Within DFT (PBE), monoclinic KSbSe2 in P2/c (-4.5% biaxial strain in the (100) plane, other dimensions held) (remark: without LO-TO splitting) is found to have an ω_max(Γ) of 211 cm^-1.
Within r2SCAN meta-GGA, wurtzite GeSi in P63mc is found to have a K_0 of 85 GPa.
rhombohedral HgMgS2 in R3m was studied in DFT (PBEsol), where its a equals 4.097 Å, its unit cell dimension c equals 19.77 Å, its theoretical density equals 5.011 g/cc, its mean nearest-neighbour distance equals 2.474 Å, its shortest S–neighbor distance in the first coordination shell equals 2.450 Å and its d_max from S to its first coordination shell equals 2.543 Å.
HfZrW2Mo2 in Imm2 (at 6 GPa) was studied in rev-vdW-DF2, where its density of states within about 0.2 eV of the Fermi energy equals 0.480 states/eV per atom.
Experiment gives unstrained LiBr (rock salt, Fm-3m) a band gap of 7.6 eV (mostly low-temperature values). Within DFT-LDA, wurtzite lithium bromide (-3% uniaxial strain along [1-100]) is found to have a computed direct band gap of 4.651 eV.
Within DFT (PBE), Sr2TiRuO6 in I4/m (+2.4% biaxial strain in the (001) plane, other dimensions held) is found to have a magnetic moment per atom of 0.20 μ_B/atom.
cubic Mg3O4Zn in Pm-3m (+1% uniaxial strain along [110], other dimensions held) was studied in DFT (PBE) (remark: without LO-TO splitting), where its ω_max(Γ) equals 504 cm^-1.
LuAl3O6 in R3 (on the lattice of GaAl3O6) was studied in DFT (PBE) (remark: without LO-TO splitting), where its ω_max(Γ) equals 800 cm^-1.
hexagonal C2HfW3 in P63/mmc (-2% biaxial strain in the (0001) plane) was studied in DFT (PBEsol), where its atomic volume equals 12.9 Å³/atom.
Within PET-OMat-S (machine-learned potential), a sheet of FeCrO4 (-3% uniaxial strain in its plane, at right angles to a shortest lattice vector) is found to have an E_strained − E_unstrained of 6.001 meV atom⁻¹ and a σ_2D (uniaxial, tensile positive) of -2.665 N/m.
A sheet of GaIn5Se6 (-1.5% biaxial strain in its plane) was studied in PBE0@PBE (remark: doubtful), where its E_vac − E_VBM equals 6.76 eV.
monoclinic CoH2O5Se in C2/c (-3% biaxial strain in the (001) plane) was studied in DFT (PBE), where its magnetic moment per atom equals 0.33 μ_B/atom.
Within DFT-LDA, Ga2S3 in Imm2 (at 6 GPa) is found to have a d_max from S to its first coordination shell of 2.270 Å and a relative volume variation of -9.970 %.
trigonal GaInSSe in P3m1 (+2.4% biaxial strain in the (0001) plane, other dimensions held) was studied in PBE+D3(BJ), where its mean nearest-neighbour distance equals 2.529 Å, its shortest Se–neighbor distance in the first coordination shell equals 2.517 Å and its d_max from Se to its first coordination shell equals 2.639 Å.
trigonal GeSSe in P3m1 was studied in PBE+D3(BJ) (remark: without LO-TO splitting), where its ω_max(Γ) equals 373 cm^-1.
monoclinic AlN3Sc2 in C2/c (+0.5% biaxial strain in the (100) plane) was studied in DFT (PBEsol), where its computed direct band gap equals 1.496 eV.
trigonal As3In6PSb2 in P3m1 was studied in PET-MAD-S 1.6 (machine-learned potential), where its lowest ω_opt(Γ) (< 0 if imaginary) equals 25.78 cm^-1.
wurtzite aluminum nitride in P63mc (-1.6% uniaxial strain along [0001]) was studied in MEAM (force field), where its lowest ω_opt(Γ) (< 0 if imaginary) equals 208.4 cm^-1.
monoclinic S4SnV in P2/m (+1.6% uniaxial strain along [001]) was studied in DFT-LDA, where its magnetic moment per atom equals 0.08 μ_B/atom.
Within PW91, a sheet of BiSbSnTe4 (+1.5% biaxial strain in its plane) is found to have an E_vac − E_VBM of 5.23 eV.
monoclinic Cl8Ge3 in P21/c (-0.8% uniaxial strain along [010]) was studied in DFT-LDA, where its directionally averaged hole effective mass (harmonic mean) equals 1.368 m_0.
Within PET-OMAD-S+D3(BJ) (machine-learned potential), rhombohedral indium monotelluride (InTe) in R3m (+2.4% biaxial strain in the (0001) plane, other dimensions held) is found to have an E_strained − E_unstrained of 8.319 meV atom⁻¹ and a mean in-plane stress (negative in compression) of 1.622 GPa.
In experiments on Cu (Fm-3m), the shear modulus is 46 GPa (298 K, annealed), the Young's modulus is 125 GPa (fcc), the C11 is 168 GPa (fcc, single crystal) and the C12 is 121 GPa (fcc, single crystal, 298 K). cubic copper (Cu) in Fm-3m was studied in DFT (PBE), where its density of states within about 0.2 eV of the Fermi energy equals 0.304 states/eV per atom, its average v_F equals 10.89 10⁵ m/s, its G_H equals 50.67 GPa, its Young's modulus (Voigt–Reuss–Hill average) equals 135.6 GPa, its elastic stiffness coefficient c11 equals 174.4 GPa and its elastic stiffness coefficient c12 equals 122.2 GPa.
tetragonal AuGaSeTe in P4mm was studied in PET-OMat-S (machine-learned potential), where its elastic stiffness coefficient c11 equals 77.38 GPa, its elastic stiffness coefficient c12 equals 30.21 GPa, its elastic stiffness coefficient c13 equals 4.33 GPa, its elastic stiffness coefficient c33 equals 5.06 GPa and its elastic stiffness coefficient c44 equals -0.28 GPa.
orthorhombic CoSiTi in Pnma was studied in DFT (PBE) (remark: doubtful: it includes the strain energy of another functional's geometry), where its E_form equals -0.80 eV atom⁻¹.
Al5P2As3 in R3m was studied in PBE+D3(BJ), where its atomic volume equals 21.8 Å³/atom.
trigonal GdLuO3 in P3m1 (on the lattice of LaLuO3) was studied in DFT (PBE), where its magnetic moment per atom equals 1.40 μ_B/atom.
Within DFT (PBE), orthorhombic Sn2Ti2Zn2Zr in Fmmm (-1% biaxial strain in the (010) plane) (remark: doubtful: the average over energy may be far from the value at the Fermi level itself, and can even change the other way) is found to have a density of states within about 0.2 eV of the Fermi energy of 0.724 states/eV per atom.
Measurements on unstrained CdS (F-43m) find a volume of 24.81 Å³/atom (diffraction). Within DFT (PBE), zinc-blende CdS in F-43m (-3% biaxial strain in the (001) plane) is found to have an atomic volume of 25.6 Å³/atom.
cubic Ag2CdSn in Fm-3m was studied in SevenNet-l3i5 (machine-learned potential), where its atomic volume equals 21.0 Å³/atom.
tetragonal BPd5 in I4/mmm (-1.2% uniaxial strain along [110]) was studied in PET-OMAD-S (machine-learned potential), where its E_strained − E_unstrained equals 1.110 meV atom⁻¹ and its uniaxial stress (tension positive) equals -2.109 GPa.
Within rev-vdW-DF2, tetragonal CoFe3Te4 in P-4m2 (+1.5% biaxial strain in the (001) plane) is found to have an a of 3.737 Å, a unit cell dimension c of 12.40 Å, a theoretical density of 7.067 g/cc, a mean nearest-neighbour distance of 2.529 Å, a shortest Te–neighbor distance in the first coordination shell of 2.477 Å and a d_max from Te to its first coordination shell of 2.581 Å.